Compound & Space group & Functional & Formation energy [eV/atom] & measured \\
\hline
La2IrAu3Ga4 & P-4m2 & r2SCAN meta-GGA & -0.74 & - \\
Pt$_2$PdS$_6$ & P$\bar{3}$1m, trigonal & HSE06+D3 & -0.35 & - \\
Fe$_4$Bi$_2$Sr$_2$O$_{11}$ & Amm2, orthorhombic & r2SCAN meta-GGA & -1.90 & - \\
Ru$_2$RbAs$_2$ & I4/mmm, tetragonal & r2SCAN meta-GGA & -0.48 & - \\
IrNiCo$_2$Fe$_4$ & P4/mmm, tetragonal & r2SCAN meta-GGA & -0.13 & - \\
Mg2Cd3Pb4 & I4/mmm & r2SCAN meta-GGA & -0.02 & - \\
As$_3$PTeS$_4$ & P$\bar{1}$, triclinic & r2SCAN+rVV10 & -0.09 & - \\
GaMn$_2$ThGe & P4/nmm, tetragonal & r2SCAN meta-GGA & -0.52 & - \\
Co$_2$MgSc$_3$ & P4/mmm, tetragonal & r2SCAN meta-GGA & -0.26 & - \\
Zr$_3$Sc$_2$Sb$_3$ & P6$_3$/mcm, hexagonal & r2SCAN meta-GGA & -0.80 & - \\
RhOsGeP$_7$ & P1, triclinic & r2SCAN meta-GGA & -0.45 & - \\
V$_2$YbK$_3$O$_8$ & P$\bar{3}$m1, trigonal & r2SCAN meta-GGA & -2.72 & - \\
Cs$_2$Te & P4$_2$/mnm, tetragonal & GGA-PBE & -0.95 & Cs2Te (Pnma): formation enthalpy -1.254 eV per atom (at 298.15 K, by solution calorimetry) \\
Hg$_3$AsS$_4$Cl & R3m, rhombohedral & r2SCAN+rVV10 & -0.29 & - \\
Cu$_5$Te$_2$ & R$\bar{3}$m, rhombohedral & rev-vdW-DF2 & -0.01 & - \\
Mn$_2$PrNaO$_6$ & Cmmm, orthorhombic & r2SCAN meta-GGA & -2.44 & - \\